DFT results

Ba3CaCr4(PO4)8 (C2); HSE06; volume: 13.0 Å^3/atom
2H-Se$_2$W (P6$_3$/mmc); evGW0 from r²SCAN; smallest direct gap from eigenvalue self-consistent GW0: 1.98 eV; vs expt.: smallest direct gap 1.69 eV (0 K, reflectance of the A exciton)
ScHfRu2 (Fm-3m); r²SCAN+rVV10; calculated density: 10.81 g/cm3; formation energy with respect to competing phases: -9 meV/atom; crystal binding energy relative to isolated atoms: 6.83 eV per atom; DOS at E$_F$: 0.42 per eV per atom
AlCuLi$_2$O$_4$ (P2/m); r²SCAN; highest magnetic moment on any atom: 1.00 μ_B; μ_0M_s: 0.00 T; energy change from FM to the most stable non-FM ordering: -38 meV per magnetic atom
LaNi$_4$Si (Cmmm), (221)-oriented surface, no spin; r²SCAN; E$_{vac}$ − E$_F$: 3.62 eV
HfN$_2$Ti$_2$ (Immm); r²SCAN; calculated density: 8.16 g/cm3; formation energy with respect to competing phases: -17 meV/atom; crystal binding energy relative to isolated atoms: 6.74 eV per atom; DOS at E$_F$: 0.40 per eV per atom
Ba2TbSbO6 (Fm-3m); HSE06 (remark: 4f levels left out); calculated smallest direct gap: 5.66 eV
HLuO$_2$ (R-3m); HSE06; total magnetic moment per atom: 0.00 μB/atom
BaHgSe$_2$ (Pmc2$_1$); r²SCAN; modulus of rigidity: 16 GPa; E: 42 GPa
NpO$_{12}$Sc$_6$ (R-3); r²SCAN (remark: the magnetic order is undecided); total magnetic moment per atom: 0.05 μB/atom
In$_2$Te$_6$Zn$_3$ (R3); r²SCAN+rVV10; calculated density: 5.69 g/cm3; formation energy with respect to competing phases: 18 meV/atom; crystal binding energy relative to isolated atoms: 2.76 eV per atom
BaIr$_2$Sn$_2$ (P4/nmm); r²SCAN+rVV10; total magnetic moment per atom: 0.00 μB/atom
AlB$_6$Ti$_2$ (P6/mmm), (0001)-oriented surface; r²SCAN; surface energy γ: 1.56 J/m²
Cl$_4$MgRb$_2$ (I4/mmm); r²SCAN+rVV10; compression modulus: 26 GPa
BaGa$_2$Se$_4$ (Cccm), (010)-oriented surface; r²SCAN+rVV10; surface energy γ: 0.52 J/m²
Ir6ZnAl5 (Cmmm), (010) surface; the study of adsorption in HSE06 (starting from r²SCAN's structures) (remark: on one of two sides that nearly tie); HSE06 adsorption energy of H: -0.72 eV; HSE06 adsorption energy of S: -1.489 eV; E$_{ads}$(H) − E$_{ads}$(S) (HSE06): 0.77 eV